Simulation summary

HSE12s+SOC gives an orthorhombic La2PtPd2(001) slab (Immm) (12.1 Å slab) a density of states N(E) averaged over approximately E_F ± 0.2 eV of 0.593 states/eV per atom.
rev-vdW-DF2 predicts that Tl on the Al site (site 2 of 3) in tetragonal La2PtCu3Al4 (P-4m2) (1 in every 16 substituted) (remark: doubtful: it includes the strain energy of another functional's geometry) has a substitution energy of 0.87 eV.
rev-vdW-DF2 predicts that a neutral Sn vacancy defect (site 2 of 2) in orthorhombic CaSn3Se4 (Cmmm) (32-atom supercell, referenced to the pure elements) (remark: doubtful: it includes the strain energy of another functional's geometry) has a defect formation enthalpy ΔH_f of 1.40 eV.
HSE predicts that a monoclinic Sr2Bi2O2S3(010) slab (C2/m) (4.0 Å slab) has an average nearest-neighbor distance of 2.275 Å, a geometric slab thickness excluding atomic radii of 2.629 Å and a separation of the closest pair of atoms of 2.062 Å.
r²SCAN predicts that Mg2TaN3 (C2/c) has a heat of formation of -1.32 eV/atom.
GGA-PBEsol predicts that tetragonal Nb4N3 has a density of states N(E) averaged over approximately E_F ± 0.4 eV of 0.400 states/eV per atom.
r²SCAN gives a neutral K interstitial in K2NaMnCl6 (I4/m) (30-atom cell) a cell spin magnetic moment of 13 Bohr magnetons and a maximum spin magnetic moment on a single atom of 4.305 Bohr magnetons.
r²SCAN gives the (001) surface of RuZnO4 (P2/c) (5.0 Å film) a surface energy per unit area of 0.86 J/m^2.
PET-MAD-S 1.6 (machine-learned potential) gives B on the Ga site (6-fold site) in monoclinic InGa3Al2Sb6 (P2) (1 in every 12 substituted) a substitution energy of 1.93 eV.
r²SCAN gives monoclinic Mg6Cd2Zn4Te3S9 (Pm) a harmonic mean of the directional hole effective masses of 0.462 m_e.
GGA-PBEsol gives Gd on the La site in tetragonal LaRhBN (P4/nmm) (1 in every 8 substituted) a substitution energy of -0.08 eV.
MACE-MPA-0 (machine-learned potential) gives monoclinic Na2Li2NpO5 (Cm) a heat of formation of -2.43 eV/atom.
r²SCAN gives MnNi2 (I41/amd) a heat of formation of -0.20 eV/atom.
r2SCAN+rVV10 gives a triclinic Pb2Sn2S3Te(100) slab (P-1) (13.8 Å slab) (remark: doubtful: the cells may differ in a second way, such as a distortion that only some of them made, so their differences needn't come from the stated change) a surface energy per unit area of 0.41 J/m^2.
r²SCAN predicts that a neutral N vacancy defect (3-fold site) in orthorhombic SrMg2WN4 (Pmn2_1) (32-site supercell) has a cell spin magnetic moment of 1 Bohr magnetons and a maximum spin magnetic moment on a single atom of 0.193 Bohr magnetons.
GGA-PBEsol gives a neutral Ta vacancy defect (site 1 of 5) in trigonal Ta5VC3 (P3m1) (36-site supercell) a density of states N(E) averaged over approximately E_F ± 0.4 eV of 0.465 states/eV per atom.
GGA-PBEsol gives the (001) surface of SrP2 (P21/c) (8.9 Å film) an average nearest-neighbor distance of 2.448 Å, a geometric slab thickness excluding atomic radii of 7.990 Å and a separation of the closest pair of atoms of 2.085 Å.
r²SCAN predicts that a rhombohedral Au2In2SnBi(11-20) slab (R3m) (4.6 Å slab) has a density of states N(E) averaged over approximately E_F ± 0.2 eV of 0.391 states/eV per atom.
SevenNet-l3i5 (machine-learned potential) gives the (100) surface of NbWB (Cmcm) (8.1 Å film) a surface energy per unit area of 3.73 J/m^2.
GGA-PBEsol predicts that tetragonal CaSc4Pd5 (P4/mmm) has an average volume per atom of 18.2 Å³ per atom.
r²SCAN gives Al substituting for Ge (site 2 of 2) in La5Ge2Te (Fmmm) (1 in 8) a substitution energy of 1.34 eV.
HSE gives a tetragonal Al2TeSe4(101) slab (I4/m) (9.7 Å slab) a computed E_g^dir of 2.499 eV.
HSE12 predicts that a sheet of InGaSe3 (P21/m) (2 layers) has a VBM depth below vacuum of 6.79 eV.
As measured, ZrS3 (P21/m) has a density of 3.66 g/cm³ (monoclinic, 298 K) and a = 5.111, b = 3.618, c = 8.973 Å (powder XRD at room temperature, on the paper's own axes). r2SCAN+D3(BJ) gives monoclinic ZrS3 (zirconium trisulphide) (P2_1/m) a mass density of 3.744 g/cm3, an average nearest-neighbor distance of 2.332 Å, a lattice parameter along the a axis of 5.134 Å, a length of lattice vector b of 3.633 Å, a cell length c of 8.984 Å and a lattice parameter β (conventional cell) of 97.27 deg.
In experiments on undoped Li2O (Fm-3m), the band gap is 8.0 eV (single crystal). WC gives P substituting for O in Li2O (P42/mnm) (1 in 8) (remark: doubtful: the moment doesn't fit the electron count, so bands are partly filled on this k-mesh) a computed largest gap near E_F of 1.411 eV and a computed energy gap between occupied and unoccupied states of 0.000 eV.
optPBE-vdW predicts that orthorhombic SrZnGa2 (Cmcm) has a density of states N(E) averaged over approximately E_F ± 0.2 eV of 0.364 states/eV per atom.
r²SCAN gives a (110) surface slab of Y5PdTe4 (with a thickness of about 13 Å, orientation given in the ordered crystal's own axes) a computed band gap E_g of 0.00 eV.
PET-MAD-S 1.6 (machine-learned potential) predicts that a tetragonal TaAu4(110) slab (I4/mmm) (6.2 Å slab) has a surface energy per unit area of 1.44 J/m^2.
MACE-MPA-0 (machine-learned potential) gives an orthorhombic FeCo4Pt5(110) slab (Pmmm) (6.5 Å slab) a surface energy per unit area of 1.77 J/m^2.
GGA-PBEsol gives orthorhombic CeIrSb (Pnma) a computed band gap E_g of 0.00 eV.
GGA-PBEsol gives Ag on the Rh site in orthorhombic TaRhSi (Pnma) (25% Ag-doped) a density of states N(E) averaged over approximately E_F ± 0.4 eV of 0.455 states/eV per atom.
DFT-LDA gives a neutral Sb vacancy defect (site 4 of 5) in rhombohedral ordered InAs0.375Sb0.625 (R3m) (48-atom supercell, referenced to the pure elements) (remark: doubtful: it includes the strain energy of another functional's geometry) a defect formation enthalpy ΔH_f of 2.45 eV.